UReB3 (P63/mmc, hexagonal) | r²SCAN | bulk modulus B0: 250 GPa
Sr3WO6 (Cc, monoclinic), Na_Sr defect | r²SCAN, against HSE06's band edges | donor level below the CBM: 3.08 eV | trap depth of the deepest defect level, relative to the nearest band edge: 1.47 eV | acceptor level above the VBM: 1.47 eV
(01-12)-oriented GaGeO2 surface (R-3m, rhombohedral) | r²SCAN | specific surface energy: 0.81 J m⁻²
BaGa2Se4 (Cccm) | HSE | calculated lowest direct bandgap: 2.95 eV
Ag2ZnSnTe2S2 (Fmm2) | r²SCAN+rVV10 | bulk modulus B0: 54 GPa
Cd3Re(H2PO3)8·4H2O (P1, triclinic) | r²SCAN | mass per unit volume: 3.15 g/cm³ | energy above the convex hull of competing phases: 98 meV/atom | cohesive energy Ec: 4.07 eV atom⁻¹
Y6CrGe2S14 (P1, triclinic) | r²SCAN+rVV10 | DOS effective mass of electrons mde: 2.36 m_e | valence-band DOS effective mass: 7.17 m_e | minimum CB to CB+1 separation ΔE_min around the CBM: 0.14 eV | lightest principal electron mass: 1.91 m_e | effective electron mass mn* in the direction of largest mass: 10.41 m_e | abs(Ec↑ − Ec↓): 0.09 eV
AlSe (R3m, rhombohedral), start: r²SCAN | G0W0 from r²SCAN | smallest direct energy gap from single-shot GW with r²SCAN orbitals and eigenvalues: 3.95 eV | difference between the direct and fundamental band gaps (G0W0 from r2SCAN): 0.88 eV
HgGa4P4Se (R3m, rhombohedral), Be_Ga defect | a hydrogen-like model (on r²SCAN's band mass) (remark: a hydrogen-like estimate) | acceptor level above the VBM: 0.05 eV | trap depth of the deepest defect level, relative to the nearest band edge: 0.05 eV
(1 1 4)-oriented BaCu9Sn4 surface (I4/mcm, tetragonal) | r²SCAN | specific surface energy: 1.01 J m⁻²
bunsenite (NiO), (2 1 0) surface plane, slab: large | the study of adsorption in HSE06 (starting from r²SCAN's structures) | HSE06 adsorption energy of OH: 0.53 eV
(1 0 1)-oriented SmPd2Si surface (Pnma, orthorhombic) | r²SCAN (remark: on (101), next to Pd and Sm) | energy of dissociatively adsorbed H2S with adjacent fragments, using the r²SCAN functional: -1.87 eV
La2HfSe5 (Pnma, orthorhombic) | r²SCAN, of the electrons alone, at long wavelengths | index of refraction: 3.071 | birefringence magnitude: 0.122
Ti2GeSi3 (Pmmn, orthorhombic) | r²SCAN | bulk modulus B0: 130 GPa
Ta2Te (P4/nmm) | DFT-LDA | mass per unit volume: 13.15 g/cm³ | energy above the convex hull of competing phases: -8 meV/atom | density of states at the Fermi level: 0.80 per eV per atom
(1 0 0)-oriented ZnBeSi2N4 surface (Pc, monoclinic) | r²SCAN | specific surface energy: 2.31 J m⁻²
CuV(PO4)2 (P21/m, monoclinic) | r²SCAN+U+rVV10 | V/N: 10.9 Å³/atom
Sr3W2O9 (C2/c, monoclinic) | HSE | V/N: 13.0 Å³/atom
(0 0 1)-oriented Sc2Si2O7 surface (P-1, triclinic) | r²SCAN | NH3 adsorption energy at a metal or metalloid cation site: -1.23 eV
Y3Pt4Ge6 (P21/m) | r²SCAN | bulk modulus B0: 130 GPa
Tb2Ir2Hg (C2/c, monoclinic), V_Tb[0] defect, Tb-rich regime | GGA-PBEsol | E_f: 4.06 eV
(2 0 -3)-oriented MoGeAs surface (C2/m, monoclinic) | r²SCAN | workfunction: 4.78 eV
Mn3Co4Ga (I4/mmm), (001) surface | RPBE | RPBE E_ads(N2, molecular): -0.47 eV
(1 1 0)-oriented ε-CoSi surface, spin-restricted | DFT-LDA | specific surface energy: 2.47 J m⁻²
BiCu2Mg28AlO32 (Cmmm, orthorhombic) | r²SCANh | calculated band-gap energy (incl. SOC): 1.80 eV | mass per unit volume: 4.23 g/cm³ | energy above the convex hull of competing phases: 97 meV/atom
Tl2GeF6 (Fm-3m, cubic) | r²SCAN | bulk modulus B0: 24 GPa
SrAl2O4 (R-3m, rhombohedral) | r²SCAN | V/N: 20.5 Å³/atom [measured: SrAl2O4 (P21): volume = 13.71 Å³/atom (diffraction)]
(1 2 1)-oriented FeNi4 surface (I4/m, tetragonal) | r²SCAN | DFT-r2SCAN adsorption energy of atomic fluorine: -0.694 eV
monoclinic Gd2MoO6 | r²SCAN+U | elongation of the equilibrium morphology: 1.16 | equilibrium crystal shape (ECS) flatness: 1.05 | area fraction of the dominant facet family in the Wulff shape: 27 % | Wulff-averaged surface energy: 0.95 J m⁻² | formation energy of a 5-nanometer particle: -3.019 eV atom⁻¹ | sphericity of the Wulff shape: 0.92
Cs2Zr(BO3)2 (R-3m, rhombohedral) | r²SCAN | V/N: 16.0 Å³/atom
BeSnP2 (I-42d, tetragonal) | HSE | net magnetization: 0.00 μ_B/atom
Ti6SiN4 (Cmcm, orthorhombic) | r²SCAN | mass per unit volume: 5.05 g/cm³ | energy above the convex hull of competing phases: 35 meV/atom | cohesive energy Ec: 6.33 eV atom⁻¹ | density of states at the Fermi level: 0.54 per eV per atom